Calculated properties

formula	symmetry	case	experimental value	theory	remark	result
SrPdAuSi2	I-4m2	-2.4% uniaxial strain along [110]	-	PBEsol+DMFT	-	highest long-lived on-site d-electron moment in the paramagnetic (PM) phase 0.003 μB; maximum equal-time d-shell moment 0.679 μB; mass enhancement m*/m 1.005
Sn₂PtS₃Se₃	P3m1	at 2 GPa	-	r2SCAN+D3(BJ)	-	volume per atom 21.7 A^3/atom
LiSr₂AsO	P4/mmm	-	-	PBEsol+D3(BJ)	-	formation enthalpy -1.94 eV per atom
BaZnAgGe₂	I4̄m2	-	-	PET-OMAD-S (machine-learned potential)	-	volume per atom 21.6 A^3/atom
In2Al	P4/mmm	-	-	SCAN	-	volume per atom 23.6 A^3/atom
Li₂CrOF₅	Cm	-	-	GGA-PBEsol	-	net magnetic moment μ 0.11 μB per atom
Na₂HOCl	P4mm	-	-	HSE06+D3(BJ)	-	formation enthalpy -1.69 eV per atom
Sr2Pd2Mn2Si3Ge	C2	-	-	PBEsol+DMFT	-	highest long-lived on-site d-electron moment in the paramagnetic (PM) phase 2.618 μB; maximum equal-time d-shell moment 3.034 μB
Ge₅C₃	Cm	+1% biaxial strain in the (001) plane	-	DFT-LDA	-	average DOS within approximately ±0.2 eV of the Fermi level 0.105 states/eV per atom; elastic strain energy 1.929 meV per atom; average in-plane stress (σxx + σyy)/2 (tensile > 0) 2.318 GPa
SrBeSbH	P3m1	-	-	DFT-LDA	-	formation enthalpy -0.71 eV per atom
ZrVS3Se	P3m1	on the lattice of ZrSnS3Se	-	HSE06 hybrid DFT	-	theoretical energy band gap 0.00 eV
PdRh₂	P3̄m1	-	-	GGA-PBEsol	-	average DOS within approximately ±0.2 eV of the Fermi level 1.635 states/eV per atom; mean Fermi speed 3.577 10⁵ m/s; direction-averaged ωp 7.598 eV; Drude ħω_p (ab-plane component) 7.931 eV; Drude plasma energy ħω_p along the c axis 6.884 eV; product of resistivity and electron mean free path, averaged over directions 4.287 10⁻¹⁶ Ω m²
antiperovskite Ca₃SnO	Pm3̄m	-	-	rev-vdW-DF2	without LO-TO splitting	highest optical phonon frequency at Γ 329 cm⁻¹
CsRbCd2P2	P4mm	+1.6% biaxial strain in the (001) plane, other dimensions held	-	PBEsol0+SOC	-	theoretical lowest direct bandgap 1.759 eV; elastic strain energy 3.611 meV per atom; average in-plane stress (σxx + σyy)/2 (tensile > 0) 1.246 GPa
WTa₂Mo₃	Cmm2	-	-	r2SCAN+SOC	-	average DOS within approximately ±0.2 eV of the Fermi level 0.528 states/eV per atom
Ca₃YAl₈	P3m1	-	-	r2SCAN meta-GGA	-	average DOS within approximately ±0.4 eV of the Fermi level 0.483 states/eV per atom
SrRuCoAs₂	I4̄m2	-	-	MACE-MPA-0 (machine-learned potential)	-	volume per atom 19.4 A^3/atom
GeS2	I-42d	-	volume 22.88 Å³/atom (diffraction)	SevenNet-0+D3(BJ) (machine-learned potential)	doubtful: it relaxed to a cell whose proportions differ from the given one's by over 8%	volume per atom 22.3 A^3/atom
AlPt	Pmma	-	-	MACE-MPA-0 (machine-learned potential)	-	Γ-point frequency of the computational cell's topmost phonon branch 275.6 cm⁻¹
K₂LiGaF₆	Fm3̄m	-	-	SevenNet-0 (machine-learned potential)	-	volume per atom 13.3 A^3/atom
CsH2N	Cm	+2% biaxial strain in the (100) plane	-	PBEsol+SOC	-	theoretical lowest direct bandgap 1.849 eV
Cs₃TaO₂S₂	Imm2	at 1 GPa	-	GGA-PBEsol	without LO-TO splitting	highest optical phonon frequency at Γ 844 cm⁻¹
Ca₃SeC₃	Cmmm	+0.5% uniaxial strain along [010]	-	GGA-PBEsol	without LO-TO splitting	highest optical phonon frequency at Γ 1669 cm⁻¹
La₂Al₂O₂Se₃S	Pmc2₁	-	-	HISS	-	me* 0.53 m_e
cubic antiperovskite Sr₃SnO	-	-	-	revPBE0	-	theoretical energy band gap 0.87 eV
Zr3S2Se4	P-3m1	on the lattice of Pt3S2Se4	-	rVV10	-	average DOS within approximately ±0.2 eV of the Fermi level 0.166 states/eV per atom
ZnAgVO₄	I4̄	-	-	HSE06 hybrid DFT	-	theoretical lowest direct bandgap 4.075 eV; hole effective mass mh* harmonically averaged over directions 1.954 m_e
Ga₂Al₂P₃Sb	R3m	+4.5% shear strain between [0001] and [1-100]	-	DFT-LDA	-	elastic strain energy 5.427 meV per atom; stress in shear 1.805 GPa
Cd₂Ge₂AsP₃	C2	-1% uniaxial strain along [100]	-	HSE06 hybrid DFT	without LO-TO splitting	highest optical phonon frequency at Γ 389 cm⁻¹
Fr₂CsCuF₆	Fm3̄m	-	-	r2SCAN meta-GGA	-	ρ 6.020 g cm⁻³; average nearest-neighbor distance ⟨dNN⟩ 2.283 Å; lattice parameter a 9.415 Å; mean bond length between the Cu site and its 6 nearest neighbours 1.900 Å
Cu₂CdSiSeTe₃	Cm	-3% uniaxial strain along [100]	-	HISS	-	volume per atom 26.2 A^3/atom
D022 TiAl3	I4/mmm	-	C44 92 GPa (tetragonal, single crystal), Poisson's ratio 0.18, Debye temperature 681 K (single crystal, 295 K, from elastic constants, ultrasonic velocities)	PET-OMAD-S (machine-learned potential)	-	second-order elastic constant C44 89.55 GPa; Hill-averaged Poisson ratio 0.177; aggregate compressional wave velocity VP 7.835 km/s; vt (polycrystal) 4.909 km/s; Debye temperature from elastic constants 644.2 K